MACE-MPA-0 (machine-learned potential) gives CoNi3Fe4 in R3m a formation energy per atom of 0.04 eV per atom.

HSE06 gives Fe6InGe in P4/mmm (remark: doubtful: it relaxed to a cell whose proportions differ from the given one's by over 8%) a formation energy per atom of -0.01 eV per atom.

HSE06 predicts that Gd3HfO in P-4m2 has a formation energy per atom of -0.97 eV per atom.

HSE06 gives NaFeF6 in R-3 (remark: doubtful: it includes the strain energy of another functional's geometry) a formation energy per atom of -2.00 eV per atom.

SevenNet-l3i5 (machine-learned potential) predicts that FeCoNi in Amm2 has a formation energy per atom of -0.06 eV per atom.

PBEsol predicts that MnFeGe2 in P4/mmm has a formation energy per atom of -0.07 eV per atom.

r2SCAN-L gives Cu2ZnI4 in Fmm2 (remark: doubtful: it includes the strain energy of another functional's geometry) a formation energy per atom of -0.52 eV per atom.

PET-OMat-S (machine-learned potential) gives Ru2CuAl in P4/mmm a formation energy per atom of -0.12 eV per atom.

rev-vdW-DF2 predicts that CaIn2S4 in R3m has a formation energy per atom of -0.96 eV per atom.

r2SCAN gives K2SnSeTe in P21/m a formation energy per atom of -0.98 eV per atom.

PBEsol predicts that MgZr3Ir2NiIn2 in Amm2 has a formation energy per atom of -0.58 eV per atom.

PBEsol predicts that low cristobalite (SiO2) has a formation energy per atom of -2.88 eV per atom. Experiment gives it a formation enthalpy of -908.3 kJ/mol, or -3.138 eV/atom (298 K).